Relaxed structures from a DFT study of Nb on Pb's site in PbZrO3 (Pbam)

They can include metastable forms and reference structures, such as a clean host or a free molecule. Learned potentials proposed many of the starting structures, and made any amorphous part.

A periodic cell (NbO48Pb15Zr16, charge -2, net moment 1 μB), relaxed in HSE06 with forces of up to 0.14 eV/Å left:
80
Lattice="-5.9157 0 8.2202 5.9157 0 8.2202 0 11.8259 0" pbc="T T T"
O -0.076 8.849 1.826
O 0.292 2.671 1.877
Zr 1.444 4.423 2.059
Zr -1.4 7.379 2.072
O -0.19 11.598 2.173
O -0.133 5.762 2.285
O -1.482 1.369 4.101
Nb 0.372 2.446 4.112
O 1.714 4.056 4.106
Pb -1.576 4.556 4.137
Pb 1.9 7.397 4.076
O -1.743 7.7 4.105
O 1.266 10.104 4.107
Pb -1.13 10.522 4.102
O 2.86 5.954 5.825
O -0.156 5.752 5.941
O -0.21 11.589 6.037
O 2.918 0.045 6.055
Zr 4.346 1.453 6.141
O -3.257 6.192 6.056
Zr -1.405 7.396 6.143
Zr 1.579 10.365 6.14
O -3.076 0.111 6.193
Zr -1.488 1.517 6.169
Zr 1.434 4.428 6.151
Zr -4.363 10.384 6.17
O -2.712 3.186 6.293
O 2.868 8.797 6.323
O 0.309 2.66 6.355
O 3.228 3.158 6.353
O -0.064 8.842 6.386
O -2.97 8.912 6.469
Pb -1.174 10.4 7.965
Pb -4.67 1.477 8.131
Pb 4.153 4.43 8.149
Pb -4.113 7.452 8.05
O 4.746 1.21 8.161
O -4.188 4.671 8.237
O 1.75 4.676 8.188
O -1.737 7.07 8.205
O 4.18 7.051 8.224
O -4.708 10.638 8.226
O 1.197 10.631 8.204
O -1.18 1.191 8.264
Pb 1.234 1.473 8.303
Pb -1.756 4.426 8.302
Pb 1.814 7.426 8.374
Pb 4.743 10.394 8.488
O 0.233 2.776 10.045
O -2.725 3.126 10.041
O 2.93 8.884 9.963
O 3.18 3.158 10.131
O -3.067 8.784 10.138
O -0.037 8.871 10.136
O 2.889 0.067 10.212
Zr -1.412 7.402 10.242
Zr -1.558 1.472 10.293
Zr 4.423 1.517 10.257
Zr 1.424 4.447 10.287
O -0.162 5.769 10.3
Zr -4.33 10.376 10.293
Zr 1.565 10.383 10.254
O -2.957 0.016 10.399
O 2.687 6.165 10.378
O -3.045 5.949 10.591
O -0.029 11.788 10.665
O -1.263 1.865 12.327
O 1.337 4.237 12.326
Pb 1.798 7.372 12.314
O -1.617 7.588 12.327
O 1.425 10.052 12.323
Pb -1.053 10.354 12.271
Pb 1.131 1.531 12.377
Pb -1.647 4.518 12.39
O -0.052 11.775 13.974
O -0.204 5.729 14.329
Zr 1.427 4.46 14.368
Zr -1.419 7.417 14.405
O 0.006 8.825 14.545
O 0.278 2.74 14.562

A periodic cell (NbO48Pb15Zr16, charge -3, net moment 2 μB), relaxed in HSE06 with forces of up to 0.13 eV/Å left:
80
Lattice="-5.9157 0 8.2202 5.9157 0 8.2202 0 11.8259 0" pbc="T T T"
O -0.078 8.853 1.816
O 0.287 2.66 1.877
Zr 1.427 4.416 2.119
Zr -1.405 7.39 2.075
O -0.197 11.581 2.133
O -0.095 5.819 2.273
O -1.455 1.216 4.103
Nb 0.341 2.518 4.108
O 1.915 4.039 4.106
Pb -1.519 4.593 4.136
Pb 1.927 7.417 4.069
O -1.758 7.739 4.105
O 1.265 10.129 4.108
Pb -1.157 10.589 4.102
O 2.88 5.959 5.845
O -0.12 5.807 5.962
O 2.899 0.053 6.071
Zr 4.34 1.442 6.148
Zr -1.496 1.519 6.15
Zr 1.42 4.421 6.091
O -3.265 6.202 6.089
Zr -1.41 7.404 6.138
Zr 1.57 10.359 6.142
O -0.224 11.565 6.08
O -3.085 0.11 6.193
Zr -4.37 10.381 6.176
O 0.302 2.647 6.346
O -2.74 3.161 6.326
O 2.866 8.799 6.296
O 3.232 3.144 6.381
O -0.062 8.841 6.398
O -2.969 8.922 6.464
Pb -1.18 10.402 7.957
Pb -4.678 1.493 8.143
Pb 4.122 4.421 8.139
Pb -4.121 7.416 8.052
O 4.743 1.217 8.166
O 1.737 4.659 8.172
O -1.742 7.103 8.205
O 4.176 7.079 8.225
O -4.704 10.629 8.223
O 1.198 10.624 8.209
O -1.183 1.2 8.259
Pb 1.225 1.486 8.286
Pb -1.796 4.413 8.304
O -4.198 4.654 8.254
Pb 1.815 7.381 8.356
Pb 4.739 10.404 8.494
O -2.722 3.113 10.018
O 2.924 8.887 9.968
O 0.222 2.78 10.052
O 3.151 3.133 10.106
O 2.886 0.06 10.211
Zr -1.409 7.392 10.236
O -3.072 8.783 10.177
O -0.048 8.885 10.159
Zr 1.563 10.38 10.245
Zr -1.56 1.462 10.285
Zr 4.418 1.522 10.278
Zr 1.429 4.442 10.281
O -0.137 5.789 10.271
O 2.686 6.166 10.348
Zr -4.34 10.373 10.293
O -2.968 0.02 10.387
O -3.021 5.951 10.58
O -0.032 11.792 10.67
O -1.276 1.864 12.327
O 1.348 4.247 12.327
Pb 1.811 7.348 12.311
O -1.599 7.593 12.327
O 1.417 10.048 12.322
Pb -1.046 10.329 12.26
Pb 1.11 1.532 12.378
Pb -1.663 4.474 12.375
O -0.056 11.777 13.97
Zr 1.428 4.458 14.374
O -0.18 5.747 14.371
Zr -1.415 7.407 14.408
O 0.008 8.826 14.532
O 0.268 2.743 14.557

A periodic cell (NbO48Pb15Zr16, charge -4, net moment 1 μB), relaxed in HSE06:
80
Lattice="-5.9157 0 8.2202 5.9157 0 8.2202 0 11.8259 0" pbc="T T T"
O -0.1 8.893 1.814
O 0.316 2.661 1.872
Zr -1.42 7.4 2.025
Zr -1.501 1.583 2.107
Zr 1.424 4.443 2.112
O -0.2 11.61 2.132
O -0.051 5.87 2.218
O -1.406 1.177 4.144
Nb 0.286 2.598 4.109
O 1.965 3.983 4.077
Pb 1.932 7.488 4.093
O -1.713 7.743 4.097
O 1.231 10.132 4.114
Pb -1.177 10.574 4.098
Pb -1.446 4.595 4.154
O 2.962 5.894 5.81
Zr 1.398 4.418 6.045
O 2.918 0.018 6.087
O -3.26 6.222 6.113
Zr -1.4 7.347 6.105
O -0.216 11.555 6.114
O -3.084 0.095 6.175
Zr 4.336 1.433 6.159
Zr -1.497 1.483 6.188
O 2.787 8.722 6.201
Zr -4.376 10.359 6.187
Zr 1.554 10.361 6.155
O 0.165 6.061 6.282
O 0.287 2.635 6.357
O -2.754 3.127 6.359
O 3.186 3.105 6.412
O -2.98 8.925 6.44
O -0.112 8.873 6.417
Pb -1.185 10.325 7.948
Pb -4.127 7.352 8.011
Pb 4.09 4.385 8.124
Pb 1.679 7.215 8.138
O 4.752 1.221 8.179
Pb -4.687 1.501 8.167
O -4.184 4.685 8.246
O 1.757 4.737 8.16
O 4.143 7.121 8.198
O -1.771 7.17 8.213
O -4.718 10.637 8.227
O 1.227 10.562 8.216
O -1.227 1.198 8.268
Pb 1.252 1.526 8.347
Pb -1.795 4.357 8.319
Pb 4.719 10.464 8.539
O 2.995 2.996 9.872
O 0.153 2.845 10.001
O -2.744 3.09 9.979
O 2.908 8.865 10.105
O -0.066 5.856 10.221
Zr -1.418 7.387 10.23
O -0.116 8.951 10.196
Zr 1.58 10.356 10.238
O 2.909 0.042 10.252
Zr -1.573 1.45 10.289
Zr 1.445 4.442 10.285
O -3.096 8.78 10.252
Zr -4.358 10.37 10.295
O -2.984 0.016 10.399
O 2.77 6.082 10.383
O -2.963 5.913 10.578
O -0.003 0.015 10.668
Pb 1.863 7.365 12.229
Pb -1.028 10.259 12.231
O -1.295 1.867 12.336
O 1.355 4.267 12.317
O -1.577 7.591 12.322
O 1.382 10.079 12.33
Pb 1.088 1.44 12.4
Pb -1.662 4.492 12.37
O -0.03 -0.001 13.978
Zr 1.444 4.442 14.356
O -0.122 5.792 14.382
Zr -1.398 7.394 14.404
O -0.042 8.877 14.509
O 0.235 2.787 14.574

A periodic cell (NbO48Pb15Zr16, charge -5), relaxed in HSE06 with forces of up to 0.32 eV/Å left:
80
Lattice="-5.9157 0 8.2202 5.9157 0 8.2202 0 11.8259 0" pbc="T T T"
O -0.135 8.928 1.808
O 0.318 2.64 1.859
O 0.095 6.039 2.026
Zr -1.414 7.387 2.032
Zr -1.497 1.573 2.083
O -0.183 11.604 2.092
Zr 1.367 4.453 2.17
O -1.351 1.125 4.101
Nb 0.278 2.607 4.113
O 1.99 3.949 4.108
Pb 1.925 7.501 4.085
O -1.71 7.743 4.092
O 1.233 10.138 4.104
Pb -1.185 10.575 4.09
Pb -1.419 4.552 4.248
O 2.968 5.888 5.806
O 2.908 0.022 6.078
O -3.052 0.085 6.141
Zr -1.478 1.57 6.128
Zr 1.403 4.427 6.062
O -3.282 6.232 6.128
Zr -1.411 7.33 6.108
Zr 1.545 10.36 6.144
O -0.217 11.564 6.11
Zr 4.335 1.44 6.165
O 2.781 8.726 6.18
Zr -4.35 10.359 6.181
O 0.183 6.076 6.325
O 0.39 2.581 6.379
O 3.202 3.116 6.43
O -2.957 8.937 6.384
O -0.123 8.874 6.401
O -2.898 3.016 6.566
Pb -1.222 10.36 7.871
Pb -4.633 1.553 8.125
Pb 4.104 4.386 8.125
Pb -4.18 7.284 8.075
O 4.714 1.221 8.176
O 1.767 4.737 8.174
O 4.117 7.143 8.191
O -1.792 7.176 8.219
Pb 1.669 7.213 8.169
O -4.688 10.594 8.213
O 1.223 10.562 8.204
O -1.2 1.227 8.257
Pb 1.238 1.512 8.326
O -4.199 4.736 8.269
Pb -1.852 4.349 8.358
Pb 4.727 10.451 8.527
O 2.997 2.994 9.898
O 0.148 2.861 10.027
O -2.784 3.06 9.975
O 2.892 8.865 10.091
O -0.038 5.882 10.217
Zr -1.419 7.382 10.227
O -0.13 8.956 10.21
Zr 1.573 10.349 10.222
O 2.922 0.021 10.257
Zr -1.573 1.45 10.271
Zr 1.458 4.439 10.295
O -3.127 8.743 10.275
Zr -4.363 10.366 10.28
O 2.781 6.086 10.379
O -2.967 11.821 10.375
O -2.922 5.868 10.609
O 0.006 0.027 10.672
Pb 1.879 7.366 12.24
Pb -1.019 10.235 12.249
O -1.297 1.858 12.329
O 1.344 4.281 12.332
O -1.578 7.592 12.322
O 1.374 10.08 12.319
Pb 1.069 1.427 12.368
Pb -1.675 4.487 12.366
O -0.018 0.014 13.979
Zr 1.443 4.448 14.363
O -0.127 5.797 14.423
Zr -1.408 7.396 14.406
O -0.057 8.888 14.475
O 0.196 2.818 14.602

A periodic cell (NbO48Pb15Zr16, charge -2, net moment 3 μB), relaxed in HSE06 with forces of up to 0.11 eV/Å left:
80
Lattice="-5.9157 0 8.2202 5.9157 0 8.2202 0 11.8259 0" pbc="T T T"
O -0.076 8.843 1.804
O 0.319 2.639 1.933
Zr 1.452 4.465 2.08
Zr -1.409 7.383 2.078
O -0.21 11.571 2.102
O -0.118 5.79 2.266
O -1.365 1.226 4.103
Nb 0.404 2.491 4.109
O 1.889 4.016 4.106
Pb -1.507 4.541 4.122
Pb 1.929 7.471 4.086
O -1.749 7.718 4.105
O 1.255 10.149 4.106
Pb -1.135 10.588 4.106
O 2.859 5.964 5.852
O -0.129 5.787 5.955
O 2.9 0.069 6.074
Zr 1.446 4.47 6.131
O -3.26 6.19 6.088
Zr -1.411 7.392 6.137
Zr 1.58 10.371 6.145
O -0.222 11.566 6.108
O -3.088 0.123 6.164
Zr -1.547 1.486 6.184
Zr 4.346 1.456 6.152
Zr -4.38 10.373 6.173
O 0.326 2.639 6.292
O -2.733 3.151 6.281
O 2.869 8.804 6.262
O 3.254 3.171 6.37
O -0.07 8.842 6.404
O -2.975 8.919 6.455
Pb -4.119 7.438 8.041
Pb -1.161 10.345 7.966
Pb 4.158 4.435 8.134
O -1.201 1.25 8.238
O 4.724 1.268 8.188
Pb -4.692 1.505 8.193
Pb 1.214 1.498 8.243
O 1.727 4.63 8.17
O -1.748 7.097 8.206
O 4.167 7.081 8.224
O -4.694 10.627 8.217
O 1.215 10.62 8.214
Pb -1.754 4.423 8.311
O -4.209 4.62 8.256
Pb 1.8 7.42 8.397
Pb 4.752 10.343 8.482
O 0.232 2.773 10.047
O -2.691 3.148 10.035
O 2.933 8.903 9.977
O 3.167 3.138 10.149
O -0.02 8.854 10.122
O 2.86 0.096 10.245
Zr 4.367 1.49 10.245
O -0.165 5.761 10.242
Zr -1.41 7.394 10.239
O -3.058 8.8 10.185
Zr -1.558 1.469 10.284
Zr 1.427 4.441 10.286
O 2.672 6.173 10.345
Zr -4.333 10.382 10.289
Zr 1.545 10.377 10.255
O -2.993 0.055 10.373
O -3.055 5.964 10.565
O -0.057 11.779 10.658
O -1.281 1.869 12.327
O 1.321 4.247 12.326
Pb 1.815 7.339 12.318
O -1.593 7.575 12.325
O 1.39 10.044 12.324
Pb -1.061 10.351 12.292
Pb 1.106 1.549 12.381
Pb -1.669 4.427 12.368
O -0.066 11.776 13.98
Zr 1.431 4.455 14.369
O -0.191 5.736 14.396
Zr -1.416 7.404 14.408
O 0.004 8.829 14.548
O 0.269 2.741 14.561

A periodic cell (NbO48Pb15Zr16, charge +3), relaxed in DD-RSH-CAM with forces of up to 0.20 eV/Å left:
80
Lattice="-5.9157 0 8.2202 5.9157 0 8.2202 0 11.8259 0" pbc="T T T"
O -0.156 9.008 1.935
O 0.326 2.607 1.972
Zr -1.4 7.321 2.028
Zr 1.421 10.302 2.12
O -0.068 5.78 2.248
O -0.051 0.079 2.498
Nb 0.914 1.474 3.665
O -1.152 1.896 4.014
Pb -1.828 4.442 3.962
O 1.447 3.305 4.144
O -1.645 7.693 4.099
O 1.302 9.973 4.13
Pb 1.808 7.346 4.185
Pb -1.177 10.078 4.175
O 0.569 0.563 5.293
O 2.948 5.807 5.714
O -2.941 5.914 5.906
O 0.072 5.896 5.948
O -2.695 11.753 6.006
Zr -1.465 1.575 6.113
Zr 1.652 10.374 6.109
O 3.217 11.624 6.138
Zr 4.364 1.464 6.152
Zr 1.441 4.339 6.17
Zr -1.347 7.303 6.171
Zr -4.241 10.489 6.161
O -2.791 3.014 6.279
O -3.178 8.716 6.276
O -0.278 9.113 6.25
O 2.752 8.727 6.353
O 3.094 3.005 6.472
O 0.016 2.985 6.667
Pb 4.775 10.266 8.031
Pb -4.752 1.605 8.078
Pb -4.07 7.639 8.128
O 1.137 10.591 8.125
O -1.27 1.187 8.213
O 4.755 1.321 8.223
Pb -1.713 4.299 8.15
Pb 4.077 4.313 8.183
O -4.263 4.517 8.237
O 1.746 4.665 8.197
O -1.761 7.203 8.213
O 4.168 7.161 8.206
O -4.625 10.544 8.244
Pb 1.093 1.585 8.324
Pb 1.821 7.569 8.297
Pb -1.147 10.245 8.262
O 0.163 2.804 10.113
O 3.159 3.134 10.102
O -2.659 3.196 10.073
O -3.106 8.845 10.082
O 2.785 8.787 10.05
O -0.122 8.899 10.054
Zr 4.258 1.426 10.201
Zr -4.471 4.402 10.218
O 2.844 0.059 10.305
Zr -1.569 1.492 10.328
Zr 1.395 4.521 10.255
Zr -1.442 7.427 10.285
Zr 1.501 10.391 10.259
O -0.16 5.81 10.42
O -0.189 11.72 10.441
O 2.921 5.946 10.538
O -3.065 5.844 10.761
O -3.501 0.584 10.978
Pb -1.631 4.546 12.151
O -1.214 1.742 12.345
O 1.588 4.141 12.301
O -1.65 7.683 12.328
O 1.345 10.103 12.327
Pb 1.116 1.677 12.398
Pb 1.863 7.532 12.433
Pb -1.043 10.281 12.483
O 0.119 0.026 14.203
O 0.005 5.92 14.222
Zr 1.429 4.506 14.36
Zr -1.423 7.323 14.362
O 0.217 2.815 14.495
O -0.219 9.005 14.512

A periodic cell (NbO48Pb15Zr16, charge +2, net moment 1 μB), relaxed in DD-RSH-CAM with forces of up to 0.12 eV/Å left:
80
Lattice="-5.9157 0 8.2202 5.9157 0 8.2202 0 11.8259 0" pbc="T T T"
O -0.26 9.088 1.946
O 0.173 2.771 1.999
Zr -1.396 7.36 2.037
Zr 1.408 4.431 2.074
O 0.019 5.911 2.233
O 0.238 0.279 2.72
Nb 0.545 1.773 4.107
O -1.389 1.942 4.107
O 1.442 3.592 4.106
Pb -1.896 4.612 4.106
Pb 1.816 7.496 4.107
O -1.676 7.661 4.107
O 1.372 9.961 4.107
Pb -1.077 10.221 4.109
O 0.235 0.275 5.496
O 2.954 5.791 5.726
O -2.929 5.864 5.913
O 0.02 5.91 5.979
Zr 1.409 4.43 6.139
Zr 1.591 10.423 6.112
O -2.841 11.748 6.079
O 3.087 11.737 6.079
Zr -1.586 1.473 6.23
Zr 4.388 1.451 6.15
O 0.174 2.769 6.213
Zr -1.395 7.358 6.177
Zr -4.341 10.412 6.175
O -3.19 8.696 6.329
O 2.726 8.718 6.332
O -0.261 9.088 6.266
O 3.135 3.022 6.438
O -2.825 3.012 6.454
Pb 4.766 10.198 8.149
O -1.133 1.212 8.195
O 4.782 1.209 8.241
Pb -4.73 1.657 8.197
Pb 1.188 1.658 8.236
Pb -1.876 4.312 8.25
Pb 4.04 4.314 8.181
O 1.674 4.601 8.172
O -1.764 7.212 8.23
O 4.152 7.214 8.203
Pb -4.1 7.587 8.198
Pb 1.816 7.588 8.238
O 1.183 10.542 8.18
O -4.238 4.604 8.262
Pb -1.149 10.201 8.288
O -4.732 10.54 8.253
O -2.778 3.025 9.999
O 3.092 3.014 9.979
O 0.185 2.83 10.075
O -3.188 8.719 10.103
O 2.729 8.701 10.1
O -0.194 8.978 10.117
Zr 4.328 1.475 10.204
Zr -1.529 1.45 10.285
Zr 1.392 4.484 10.274
Zr -1.428 7.373 10.291
Zr -4.325 10.422 10.323
Zr 1.575 10.411 10.26
O -0.069 5.871 10.443
O -2.828 11.736 10.355
O 3.072 11.751 10.356
O 2.985 5.866 10.52
O 0.081 0.009 10.581
O -2.964 5.794 10.71
Pb 1.089 1.548 12.323
O -1.284 1.74 12.328
O 1.629 4.144 12.327
Pb -1.673 4.553 12.322
Pb 1.842 7.585 12.334
O -1.671 7.691 12.327
O 1.377 10.032 12.327
Pb -1.063 10.337 12.328
O 0.082 0.009 14.073
O -0.064 5.875 14.213
Zr 1.392 4.483 14.379
Zr -1.428 7.371 14.363
O -0.195 8.979 14.535
O 0.182 2.833 14.585

A periodic cell (NbO48Pb15Zr16, charge +1, net moment 2 μB), relaxed in DD-RSH-CAM with forces of up to 0.17 eV/Å left:
80
Lattice="-5.9157 0 8.2202 5.9157 0 8.2202 0 11.8259 0" pbc="T T T"
O -0.256 9.066 1.93
O 0.201 2.787 2.11
Zr 1.416 4.461 2.078
Zr -1.403 7.358 2.051
O 0.023 5.92 2.207
O 0.154 0.185 2.619
O -1.476 1.798 4.107
Nb 0.607 1.866 4.106
O 1.639 3.787 4.106
Pb -1.893 4.501 4.104
Pb 1.828 7.572 4.108
O -1.685 7.654 4.107
O 1.366 9.979 4.107
Pb -1.068 10.317 4.108
O 0.154 0.183 5.598
O 2.974 5.817 5.777
O -2.921 5.85 5.899
O 0.027 5.922 6.006
O 0.2 2.786 6.102
Zr 1.417 4.46 6.135
Zr 1.559 10.457 6.121
O 3.073 11.749 6.126
O -2.88 11.752 6.126
Zr -1.56 1.437 6.18
Zr 4.39 1.444 6.16
Zr -1.402 7.356 6.163
Zr -4.36 10.394 6.174
O -3.201 8.691 6.33
O 2.716 8.722 6.319
O -0.257 9.065 6.283
O -2.801 3.017 6.437
O 3.159 3.033 6.433
O -1.111 1.274 8.19
O 4.803 1.272 8.246
Pb -4.727 1.64 8.17
Pb -1.876 4.279 8.218
Pb 4.04 4.28 8.213
O 1.686 4.578 8.184
O -1.765 7.238 8.228
O 4.151 7.239 8.205
Pb -4.098 7.592 8.231
Pb 1.818 7.593 8.205
Pb 4.754 10.179 8.162
O -4.743 10.54 8.246
O 1.172 10.542 8.187
Pb 1.191 1.639 8.263
O -4.227 4.58 8.251
Pb -1.16 10.18 8.272
O -2.754 3.037 10.004
O 3.119 3.021 9.998
O 0.213 2.813 10.112
O -3.197 8.725 10.115
O 2.719 8.696 10.1
O -0.211 8.992 10.113
Zr -1.526 1.443 10.275
Zr 4.355 1.438 10.255
Zr 1.395 4.49 10.275
Zr -1.425 7.354 10.291
Zr 1.556 10.393 10.26
Zr -4.358 10.456 10.313
O -2.844 11.75 10.308
O 3.032 11.756 10.31
O -0.03 5.899 10.411
O 2.993 5.852 10.534
O 0.067 0.006 10.568
O -2.944 5.82 10.658
Pb 1.088 1.57 12.322
O -1.307 1.73 12.328
O 1.653 4.131 12.327
Pb -1.819 4.447 12.322
Pb 1.853 7.549 12.334
O -1.666 7.711 12.327
O 1.352 10.031 12.327
Pb -1.068 10.316 12.329
O 0.068 0.006 14.087
O -0.024 5.903 14.244
Zr 1.395 4.488 14.378
Zr -1.424 7.352 14.363
O 0.21 2.816 14.548
O -0.213 8.993 14.538

A periodic cell (NbO48Pb15Zr16, net moment 1 μB), relaxed in DD-RSH-CAM with forces of up to 0.15 eV/Å left:
80
Lattice="-5.9157 0 8.2202 5.9157 0 8.2202 0 11.8259 0" pbc="T T T"
O -0.252 9.07 1.929
O 0.19 2.793 1.965
Zr 1.414 4.444 2.082
Zr -1.394 7.375 2.051
O 0.02 5.917 2.197
O 0.158 0.157 2.622
O -1.712 1.614 4.107
Nb 0.441 1.884 4.106
O 1.518 3.799 4.106
Pb -1.915 4.539 4.105
Pb 1.828 7.543 4.107
O -1.68 7.657 4.107
O 1.388 9.968 4.107
Pb -1.088 10.37 4.113
O 0.157 0.155 5.594
O 2.975 5.809 5.75
O -2.924 5.866 5.862
O 0.02 5.917 6.016
Zr -1.522 1.472 6.139
Zr 1.415 4.442 6.131
Zr 1.567 10.45 6.111
O 3.096 11.725 6.118
Zr 4.388 1.446 6.16
O 0.188 2.793 6.246
Zr -1.393 7.375 6.164
Zr -4.332 10.411 6.184
O -2.83 11.696 6.19
O -3.195 8.68 6.345
O 2.717 8.703 6.326
O -0.255 9.071 6.284
O 3.15 3.033 6.433
O -2.789 3.054 6.424
O -1.104 1.202 8.218
O 4.812 1.2 8.218
Pb -4.736 1.624 8.178
Pb -1.867 4.286 8.216
Pb 4.048 4.289 8.216
O -4.197 4.638 8.241
O 1.716 4.637 8.193
O -1.776 7.199 8.227
O 4.14 7.2 8.207
Pb -4.11 7.586 8.229
Pb 1.807 7.585 8.207
Pb -1.164 10.271 8.247
Pb 4.753 10.265 8.186
O 1.172 10.54 8.176
Pb 1.18 1.624 8.256
O -4.743 10.537 8.256
O -2.762 3.037 10.006
O 3.127 3.054 10.008
O 0.21 2.826 10.094
O -3.198 8.704 10.11
O 2.725 8.687 10.083
O -0.207 8.991 10.134
O 3.08 11.703 10.243
Zr -1.529 1.445 10.275
Zr 4.393 1.473 10.296
Zr 1.4 4.49 10.267
Zr -1.419 7.377 10.282
Zr -4.35 10.45 10.323
Zr 1.583 10.41 10.25
O -2.82 11.724 10.316
O -0.039 5.894 10.427
O 0.089 0.012 10.574
O 2.99 5.867 10.571
O -2.944 5.812 10.685
Pb 1.112 1.565 12.323
O -1.283 1.725 12.328
O 1.637 4.128 12.327
Pb -1.769 4.513 12.322
Pb 1.86 7.559 12.334
O -1.677 7.699 12.327
O 1.4 10.05 12.327
Pb -1.025 10.312 12.326
O 0.091 0.012 14.082
O -0.033 5.899 14.228
Zr 1.4 4.488 14.387
Zr -1.42 7.374 14.372
O -0.209 8.991 14.518
O 0.207 2.829 14.567

A periodic cell (NbO48Pb15Zr16, charge -1), relaxed in DD-RSH-CAM with forces of up to 0.16 eV/Å left:
80
Lattice="-5.9157 0 8.2202 5.9157 0 8.2202 0 11.8259 0" pbc="T T T"
O 0.298 2.726 1.943
O -0.207 9.012 1.875
Zr 1.433 4.469 2.068
Zr -1.401 7.383 2.072
O -0.1 5.8 2.245
O 0.108 0.148 2.621
O -1.724 1.341 4.117
Nb 0.354 2.021 4.074
O 1.534 3.808 4.095
Pb -1.596 4.303 4.079
O -1.746 7.626 4.107
Pb 1.867 7.557 4.141
O 1.409 9.978 4.108
Pb -1.133 10.635 4.114
O 0.098 0.133 5.623
O 2.912 5.866 5.827
O -0.078 5.809 5.96
Zr 1.442 4.451 6.128
O -3.151 6.102 6.077
Zr -1.396 7.364 6.14
Zr 1.577 10.435 6.115
O 3.053 11.776 6.121
Zr 4.394 1.444 6.163
Zr -1.546 1.505 6.159
O 0.256 2.734 6.227
Zr -4.338 10.42 6.191
O -2.894 11.759 6.249
O -2.737 3.157 6.27
O 2.752 8.742 6.319
O -0.211 9.004 6.344
O 3.204 3.091 6.378
O -3.117 8.796 6.431
Pb 4.091 4.368 8.132
Pb -4.075 7.489 8.065
O -1.115 1.282 8.226
O 4.805 1.252 8.213
Pb -4.737 1.594 8.186
Pb 1.184 1.605 8.226
O 1.707 4.532 8.174
O -1.741 7.163 8.222
O 4.172 7.181 8.214
Pb -1.162 10.186 8.194
Pb 4.753 10.207 8.226
O 1.144 10.626 8.174
Pb -1.822 4.368 8.257
O -4.18 4.55 8.257
O -4.78 10.628 8.262
Pb 1.838 7.503 8.36
O 2.806 8.809 10.006
O 0.265 2.781 10.107
O -2.664 3.133 10.096
O -3.149 8.754 10.1
O -0.153 8.941 10.089
O 3.197 3.179 10.172
Zr 1.579 10.424 10.246
O 2.999 11.789 10.208
Zr -1.529 1.433 10.268
Zr 4.386 1.52 10.286
Zr 1.415 4.507 10.291
O -0.147 5.816 10.348
Zr -1.447 7.386 10.274
Zr -4.339 10.423 10.32
O -2.877 11.786 10.311
O 2.748 6.115 10.356
O 0.029 0.002 10.62
O -3.012 5.873 10.633
Pb -1.715 4.38 12.244
Pb 1.117 1.605 12.283
O -1.256 1.81 12.326
O 1.359 4.228 12.325
Pb 1.872 7.406 12.331
O -1.677 7.673 12.33
O 1.386 10.072 12.33
Pb -1.006 10.344 12.347
O 0.035 0 14.044
O -0.109 5.848 14.337
Zr 1.41 4.494 14.35
Zr -1.438 7.372 14.383
O 0.228 2.811 14.589
O -0.165 8.956 14.557

A periodic cell (NbO48Pb15Zr16, charge -2, net moment 1 μB), relaxed in DD-RSH-CAM with forces of up to 0.11 eV/Å left:
80
Lattice="-5.9157 0 8.2202 5.9157 0 8.2202 0 11.8259 0" pbc="T T T"
O 0.271 2.684 1.884
O -0.122 8.877 1.876
Zr 1.431 4.437 2.065
Zr -1.391 7.354 2.071
O -0.172 11.603 2.114
O -0.13 5.764 2.277
O -1.425 1.352 4.1
Nb 0.391 2.472 4.114
O 1.705 4.099 4.107
Pb -1.601 4.555 4.144
Pb 1.942 7.424 4.065
O -1.743 7.664 4.104
O 1.25 10.145 4.106
Pb -1.078 10.524 4.108
O -0.153 5.76 5.943
O 2.891 5.909 5.875
O 2.931 0.025 6.072
Zr 4.342 1.416 6.14
Zr 1.412 4.444 6.147
O -3.223 6.165 6.106
Zr -1.399 7.379 6.142
Zr 1.605 10.365 6.139
O -0.182 11.6 6.092
O -3.019 0.066 6.206
Zr -1.487 1.51 6.166
O 2.831 8.762 6.249
Zr -4.366 10.421 6.176
O 3.225 3.14 6.307
O -2.712 3.162 6.272
O -0.117 8.882 6.329
O 0.29 2.675 6.351
O -3.024 8.871 6.395
Pb -1.137 10.373 7.906
Pb -4.069 7.517 8.014
Pb -4.738 1.583 8.123
Pb 4.078 4.363 8.147
O 4.729 1.302 8.161
O -4.197 4.546 8.231
O 1.738 4.557 8.192
O -1.731 7.187 8.205
O 4.183 7.158 8.224
O -4.689 10.506 8.229
O 1.214 10.499 8.202
O -1.193 1.279 8.265
Pb 1.168 1.574 8.318
Pb -1.831 4.354 8.316
Pb 1.857 7.486 8.412
Pb 4.788 10.355 8.535
O 2.876 8.846 10.036
O 0.233 2.791 10.076
O -2.735 3.108 10.076
O 3.181 3.138 10.142
O 2.927 0.038 10.202
Zr -1.407 7.385 10.24
O -3.094 8.764 10.216
O -0.067 8.885 10.244
Zr 1.565 10.419 10.244
Zr -1.564 1.444 10.296
Zr 4.42 1.507 10.261
Zr 1.411 4.48 10.3
O -0.122 5.807 10.281
O 2.716 6.138 10.329
Zr -4.306 10.383 10.294
O -2.957 0.015 10.379
O -3.032 5.927 10.527
O -0.02 11.796 10.603
O -1.25 1.839 12.329
O 1.348 4.207 12.326
O -1.65 7.542 12.325
Pb 1.847 7.473 12.31
O 1.407 10.087 12.321
Pb -0.985 10.264 12.253
Pb 1.103 1.62 12.386
Pb -1.718 4.457 12.44
O -0.019 11.807 14.039
O -0.165 5.769 14.334
Zr 1.419 4.499 14.357
Zr -1.413 7.41 14.405
O 0.273 2.764 14.529
O -0.026 8.845 14.45
